Computed values

ordered Mg0.5Cd0.5Ag [Fm-3m] / LDA / volume: 17.2 Å³ per atom [experiment: volume = 18.29 Å³/atom (diffraction)]
Mg2CdZnSO3 [Pm] / LDA / volume: 14.5 Å³ per atom
TlGaSeTe [P3m1] / PET-OMat-S+D3(BJ) (machine-learned potential) / volume: 30.1 Å³ per atom
IrWO5 [Pm] / PET-MAD-S 1.6 (machine-learned potential) / volume: 13.0 Å³ per atom
SrGa2Al2 [Imm2] / PET-OMAD-S (machine-learned potential) / volume: 20.9 Å³ per atom
WP2 [C2/m] / PET-MAD-S 1.6 (machine-learned potential) / volume: 14.7 Å³ per atom [experiment: volume = 14.60 Å³/atom (diffraction)]
ordered Zn0.25Cd0.75O [P-43m] / revPBE / volume: 16.0 Å³ per atom
Hf3S4Se2 [Cm] / PET-OMAD-S+D3(BJ) (machine-learned potential) / volume: 21.0 Å³ per atom
TiNbMo2 [Imm2] / LDA / volume: 15.7 Å³ per atom
La2Ni5Cu5 [Amm2] / SevenNet-0 (machine-learned potential) / volume: 14.9 Å³ per atom
Re2N [P63/mmc] / PET-OMat-S (machine-learned potential) / volume: 11.7 Å³ per atom
HfSeTe [P3m1] / PBE+D3(BJ) / volume: 26.4 Å³ per atom
AgLiCl2 [R-3m] / r2SCAN / volume: 19.2 Å³ per atom
NaCrSe2 [R-3m] / MACE-MPA-0 (machine-learned potential) / volume: 21.3 Å³ per atom [experiment: volume = 20.50 Å³/atom (300 K, diffraction)]
cubic GaP / PBEsol / volume: 20.6 Å³ per atom [experiment: volume = 20.24 Å³/atom (diffraction)]
ordered In0.5Ga0.5As [P3m1] / PET-OMat-S (machine-learned potential) / volume: 26.8 Å³ per atom